Li3H2F (Cmcm, #63) by r2SCAN meta-GGA => computed smallest direct gap 3.71 eV
BiBr2F (Immm) by vdW-DF-cx => formation energy per atom -1.26 eV atom⁻¹
Pt3Au4Sn7 (R-3m, #166) by r2SCAN+rVV10 => magnetic moment 0.00 μB/atom
ZnAlAsTe (R3m, #160) by r2SCAN+rVV10 => formation energy per atom -0.52 eV atom⁻¹
silver zinc iodide (Ag2ZnI4) (I-4, #82) by r2SCAN+rVV10 => magnetic moment 0.00 μB/atom
CsCuZrSe3 (Cmcm, #63) by r2SCAN+rVV10 => magnetic moment 0.00 μB/atom
CuNbO3 (R3c, #161) by HSE06 hybrid DFT => computed E_gap 1.71 eV; vs measured: CuNbO3 (C2/m): band gap 2.0 eV
K3NaAu2As2 (P2_1/m, #11) by r2SCAN+rVV10 => frequency of the lowest Γ-point optical mode 30 1/cm, highest zone-centre vibrational frequency including the LO shift 234 1/cm
Y2NiGa3 (P3m1, #156) by r2SCAN meta-GGA => formation energy per atom -0.69 eV atom⁻¹
lanthanum oxide hydroxide (LaO(OH)) (Pmn2_1, #31) by optB86b-vdW => magnetic moment 0.00 μB/atom
Zr3Cu4Zn (Im-3m, #229) by r2SCAN meta-GGA (remark: the magnetic order is undecided) => magnetic moment 0.06 μB/atom
BaPdP2 (Cmcm, #63) by r2SCAN, from the Fermi surface => mean plasma frequency 2.02 eV
Nb2Mo2O11 (C2/m, #12) by r2SCAN+D4 => static dielectric constant κ 16.5
niobium dioxide bromide (NbO2Br) (Cmcm, #63) by r2SCAN meta-GGA => magnetic moment 0.00 μB/atom
Sr2Pt10H (Cmmm) by r2SCAN+rVV10 => formation energy per atom -0.50 eV atom⁻¹
CsBiSe2 (R-3m, #166) by r2SCAN meta-GGA => ε∞ (r2SCAN) 8.12
KBaNbO4 (Cmc2_1, #36) by r2SCAN meta-GGA => atomic volume 15.8 A^3/atom
tetragonal CsAuCl3 perovskite (I4/mmm), gap: HSE06, wavelength: 589, thickness: 30 by r2SCAN with independent particles and HSE06's gap, at long wavelengths => long-wavelength refractive index (IPA) 2.59, zero-frequency birefringence at the independent-particle level 1.024
SrHgTl2 (P4/mmm, #123) by r2SCAN meta-GGA => magnetic moment 0.00 μB/atom
MoSi2-type Ti2Pd (I4/mmm, #139) by r2SCAN meta-GGA => atomic volume 15.9 A^3/atom; vs measured: volume 16.00 Å³/atom (diffraction)
Zr4CN3 (R-3m, #166) by r2SCAN meta-GGA => photon-energy span of the hyperbolic band 0.00 eV, C* 57, L* 85, CIELAB red–green component 6, CIELAB b* 56, plasma energy (minimum over polarisation directions) 5.99 eV
calcium cyanate (CaC2O2N2) (R3c, #161) by HSE06 hybrid DFT => atomic volume 11.2 A^3/atom
BaZrCl6 (R-3, #148) by GGA-PBEsol => atomic volume 30.1 A^3/atom
InPo (Fm-3m) by r2SCAN+rVV10 => calculated density 8.36 g/cm3, ΔE vs. competing phases 51 meV atom⁻¹, cohesive energy Ec 2.79 eV atom⁻¹, Fermi-level density of states 0.43 per eV per atom
Ca8SnO6 (Cmmm, #65) by r2SCAN meta-GGA => magnetic moment 0.00 μB/atom
Li3PtH3 (P4/mmm, #123) by r2SCAN meta-GGA => largest principal plasma frequency 4.45 eV, rms group velocity of electrons at the Fermi energy 7.86 10⁵ m/s, product of bulk resistivity and electron mean free path 31.6 10⁻¹⁶ Ω m², minimum ρλ over the transport axes 21.2 10⁻¹⁶ Ω m², majority-minus-minority spin polarisation of the current 0.0 %
YTl2O (P4/nmm, #129) by r2SCAN meta-GGA => calculated density 9.62 g/cm3, ΔE vs. competing phases 30 meV atom⁻¹, cohesive energy Ec 4.47 eV atom⁻¹, Fermi-level density of states 0.28 per eV per atom
ordered K0.7Na0.3Cl (Cmmm, #65) by GGA-PBEsol => formation energy per atom -1.93 eV atom⁻¹
α-gallium oxide hydroxide (Pnma, #62) by r2SCAN meta-GGA => calculated density 4.82 g/cm3, ΔE vs. competing phases 18 meV atom⁻¹, cohesive energy Ec 4.42 eV atom⁻¹; vs measured: density 5.2 g/cm³ (orthorhombic)
BeIn2Se4 (I-42m, #121) by r2SCAN meta-GGA (remark: without LO-TO splitting) => highest phonon wavenumber at q = 0 (without LO–TO splitting) 474 1/cm
cesium magnesium trichloride (CsMgCl3) (P6_3/mmc, #194), gap: G0W0 by the Bethe-Salpeter equation (on r2SCAN's bands) => Eb^BSE (lowest singlet exciton) 0.853 eV, energy of the first bright exciton relative to the lowest singlet exciton 241 meV, energy difference ΔE between the first non-dark singlet state and the lowest singlet state 241 meV, total oscillator strength of the lowest bright exciton 9.01 per nm³, oscillator strength of the first bright exciton along its strongest polarization direction 13.5 per nm³, ΔEST 175.4 meV
Li2NiSi (P4/nmm, #129) by r2SCAN meta-GGA => Drude plasma frequency calculated with r2SCAN 5.54 eV, r2SCAN square-wire resistivity ρ (w = 8 nm, T = 300 K) 22.5 μΩ·cm, phonon-limited resistivity at 77 K from the Ziman formula (r2SCAN) 2.17 μΩ·cm, temperature coefficient of resistivity (TCR) due to electron-phonon scattering at 300 K, calculated with r2SCAN 0.39 % per K, Drude relaxation time at 300 K (r2SCAN) 9.8 fs, maximum-to-minimum directional resistivity ratio from the r²SCAN functional 1.68